Calculated properties

Al3PAs2 [Imm2] by DFT-PBEsol (remark: without LO-TO splitting) → highest-frequency Γ mode without LO–TO splitting 417 cm⁻¹
PbCdI4 [P3m1] by DFT (LDA) (remark: without LO-TO splitting) → highest-frequency Γ mode without LO–TO splitting 143 cm⁻¹
cinnabar-type HgSe [P3121], +3% (10-10) biaxial strain by DFT-PBEsol (remark: without LO-TO splitting) → highest-frequency Γ mode without LO–TO splitting 212 cm⁻¹ [measured: unstrained HgSe (F-43m): highest zone-centre phonon 133 cm⁻¹ (90 K, Raman scattering)]
tetragonal BaTiO3 [P4mm] by rigid-ion Morse (force field) (remark: doubtful; without LO-TO splitting) → highest-frequency Γ mode without LO–TO splitting 644 cm⁻¹ [measured: highest zone-centre phonon 515 cm⁻¹ (single crystal, Raman)]
SiGe [P-3m1], -4.5% uniaxial strain along [0001], other dimensions held by DFT (LDA) (remark: without LO-TO splitting) → highest-frequency Γ mode without LO–TO splitting 525 cm⁻¹ [measured: Si0.5Ge0.5 (diamond-type random alloy, Fd-3m): highest zone-centre phonon 490 cm⁻¹ (film, 300 K, Raman scattering)]
Bi6Te5Se [P3m1] by PET-OMAD-S+D3(BJ) (machine-learned potential) (remark: without LO-TO splitting) → highest-frequency Γ mode without LO–TO splitting 153 cm⁻¹
CdZn4S5 [I-4m2] by DFT-PBE (remark: without LO-TO splitting) → highest-frequency Γ mode without LO–TO splitting 317 cm⁻¹
InGaN2 [P-4m2] by PET-OMAD-S (machine-learned potential) (remark: without LO-TO splitting) → highest-frequency Γ mode without LO–TO splitting 607 cm⁻¹
SbBO3 [P21/m] by MACE-MPA-0 (machine-learned potential) (remark: without LO-TO splitting) → highest-frequency Γ mode without LO–TO splitting 1147 cm⁻¹
CsNaS [P4/nmm] by DFT-PBE (remark: without LO-TO splitting) → highest-frequency Γ mode without LO–TO splitting 206 cm⁻¹
CdCl2 [R-3m], -0.75% (0001) biaxial strain by rev-vdW-DF2 (remark: without LO-TO splitting) → highest-frequency Γ mode without LO–TO splitting 225 cm⁻¹
BiTe [Fm-3m], +0.5% biaxial strain in the (110) plane by PET-OMAD-S (machine-learned potential) (remark: without LO-TO splitting) → highest-frequency Γ mode without LO–TO splitting 110 cm⁻¹ [measured: BiTe (P-3m1): highest zone-centre phonon 128 cm⁻¹ (film, Raman at room temperature)]
VAl [P4/mmm], keeping the TiAl lattice by SevenNet-l3i5 (machine-learned potential) (remark: without LO-TO splitting) → highest-frequency Γ mode without LO–TO splitting 240 cm⁻¹
YHF [F-43m], at 4 GPa by DFT-PBE (remark: without LO-TO splitting) → highest-frequency Γ mode without LO–TO splitting 978 cm⁻¹
gamma-CuBr [F-43m], -1% (111) biaxial strain by GFN1-xTB (tight binding) (remark: without LO-TO splitting) → highest-frequency Γ mode without LO–TO splitting 173 cm⁻¹ [measured: unstrained CuBr (F-43m): highest zone-centre phonon 138 cm⁻¹ (single crystal, 80 K, Raman)]
TiNbGeSi3 [C222] by PET-OMat-S (machine-learned potential) (remark: without LO-TO splitting) → highest-frequency Γ mode without LO–TO splitting 391 cm⁻¹